Computed values

Task: estimate the DFT-HSE06 result for SrRuRhP2 in I-4m2.
Answer: compression modulus 101 GPa

Measurements on HRb (Fm-3m) find a bulk modulus of 10 GPa (powder, high-pressure X-ray diffraction).
Task: estimate the DFT-PBEsol result for NaCl-type HRb.
Answer: compression modulus 12 GPa

Q: What does SevenNet-0 (machine-learned potential) give for hexagonal AuC2Ti4Zn in #187?
A: The compression modulus is 114 GPa.

Q: What does DFT-PBEsol give for tetragonal ordered CdS0.8Te0.2 in #82?
A: The compression modulus is 56 GPa.

Q: What does PET-OMat-S (machine-learned potential) give for orthorhombic GaLaPd in #44?
A: The compression modulus is 69 GPa.

Task: estimate the DFT-PBEsol result for BiGaO3 in R3c.
Answer: compression modulus 123 GPa

Q: What does DFT-PBEsol give for cubic GeTi3 in #223?
A: The compression modulus is 135 GPa.

Task: estimate the DFT-HSE06 result for rhombohedral CsMgN3O6 in #146.
Answer: compression modulus 28 GPa